Simulation summary

We ran TASK on orthorhombic Cs2P2S6 in Immm and found that its calculated Eg,dir^TASK − Eg,fund^TASK is 0.00 eV.

We ran Boltzmann equation in PET-MAD, on a structure that the potential relaxed and DFT didn't on CdZn3S4 in I-42m (temperature: 300) and found that its wave-like tunneling fraction of κL at 300 K from the Boltzmann transport equation with a machine learning potential is 1.10 %, its τ_4ph⁻¹/τ_tot⁻¹ for heat-carrying phonons at T = 300 K (machine-learned potential, Boltzmann equation) is 18.0 %, its MLIP-BTE mean free path Λ50 at 50% thermal conductivity accumulation at 300 K is 190.2 nm, its lattice thermal conductivity along the a axis at 300 K from the Boltzmann transport equation with a machine learning interatomic potential is 12.72 W/m·K, its b-axis lattice thermal conductivity at 300 K (machine-learned interatomic potential, phonon BTE) is 12.72 W/m·K and its lattice thermal conductivity along [001] at 300 K obtained by solving the BTE with MLIP force constants is 10.97 W/m·K.

When PtIn6Ge2O9 in Fm-3m (donors: 10, acceptors: 10, bias: 0.3, permittivity: 8.38) is calculated with HSE06 with spin-orbit coupling, on the junction's k-mesh, the calculated bandgap of the junction crystal including SOC is 2.48 eV.

We ran PBEsol, with the gap widened to HSE06's on orthorhombic Ga3CuP2Se2 in Fmm2 (carriers: electrons) and found that its electronic dielectric constant with a scissor shift to the HSE06 band gap is 9.4 and its static dielectric constant with the band gap corrected to the HSE06 value is 12.2.

We ran r2SCAN meta-GGA on tetragonal MnMo5 (210) in P4/mmm and found that its work function φ is 4.06 eV.

We ran r2SCAN meta-GGA on BiZnVO5 in P21/c and found that its elastic shear modulus is 34 GPa and its tensile modulus is 88 GPa.

When orthorhombic CuZr2GeSi3 in Cmcm is calculated with r2SCAN, from the optical spectrum, the intraband plasma frequency is 3.48 eV.

When orthorhombic TaTl3O4 in Imm2 is calculated with r2SCAN meta-GGA, the V/N is 21.5 Å^3/atom.

When tetragonal BeCdS2 in I-42d is calculated with DD-RSH-CAM with spin-orbit coupling, the calculated band gap is 4.05 eV.

We ran PBEsol, for the best-conducting or the mean polarisation on cubic In2Y6O in Fm-3m (wavelength: 555, thickness: 200) (remark: above a zero of ε1 at 0.34 eV that is too damped to count) and found that its lowest plasmon energy (best-conducting or mean polarization) is 12.75 eV.

We ran PBEsol+DMFT at 600 K with no U on the anions, paramagnetic, at long wavelengths on monoclinic GaFeLa2O6 in P2_1/c and found that its long-wavelength refractive index from DMFT is 2.22.

When tetragonal calcium chromate(VI) in I4_1/amd is calculated with r2SCAN meta-GGA, the V/N is 13.6 Å^3/atom. In the lab, it shows a volume of 13.89 Å³/atom (diffraction).

We ran r2SCAN+U on Ce3VO6 in P21/c and found that its calculated band gap is 0.00 eV.

We ran anisotropic Eliashberg theory in r2SCAN on rocksalt zirconium monoarsenide and found that its anisotropic Eliashberg Tc (r2SCAN) is 7.9 K.

We ran Meep, on r2SCAN on cubic Fe4NbHf in F-43m and found that its WGP ER (λ = 248 nm) is 27.6 dB and its optical transmission through the wire-grid polarizer (WGP) at 248 nm is 49 %.

We ran LDA against the same mixture relaxed again on LaCo5Ge3 in Cmcm (compare: mixture) and found that its ΔE_LDA vs. competing-phase mixture is 24 meV atom⁻¹.

We ran r2SCAN meta-GGA on tetragonal CuMg3Sc4 in P4/mmm and found that its bulk modulus B0 is 56 GPa.

When 3R graphite (carbon) is calculated with r2SCAN+rVV10, the E_f is 0.00 eV/atom. In experiments on C (diamond, Fd-3m), the formation enthalpy is 1.895 kJ/mol (298 K, relative to graphite).

When orthorhombic Ta2InSe4 in Imm2 is calculated with r2SCAN, from the Fermi surface, the average plasma frequency is 2.15 eV.

When rhombohedral Pd2KO3 in R-3m is calculated with r2SCAN meta-GGA, the bulk modulus B0 is 70 GPa.

When rhombohedral Sc4Ba3O9 in R-3m is calculated with r2SCAN with the gap of HSE06, with independent particles, the largest principal refractive index in the long-wavelength limit is 2.05 and the Wemple–DiDomenico oscillator energy is 9.1 eV.

We ran G₀W₀@r2SCAN on rutile-type ZrO2 in P42/mnm and found that its G₀W₀ onset energy for fast impact ionization by hot electrons is 8.49 eV, its calculated Eg (G0W0, as used in the ionization rates) is 5.69 eV, its onset of fast hole impact ionization (II) in one-shot GW is 16.5 eV and its hot-electron lifetime 15 eV above the conduction band edge (G0W0) is 1.13 fs. Experimentally, ZrO2 (phase not stated) has a band gap of 5.8 eV.

When trigonal PtFeSbO6 in P-31c is calculated with Boltzmann equation in r2SCAN+U (remark: without scattering by spins), the r2SCAN+U Boltzmann-transport phonon thermal conductivity anisotropy factor (highest/lowest direction) at T = 300 K is 1.53, the lattice thermal conductivity along the least conductive direction at 300 K (BTE, r2SCAN+U) is 10.10 W/m·K and the average lattice thermal conductivity at 300 K (r2SCAN+U) is 13.6 W/m·K.

We ran r2SCAN meta-GGA on Ba3Cr2Se6 in R-3c and found that its bulk modulus B0 is 49 GPa.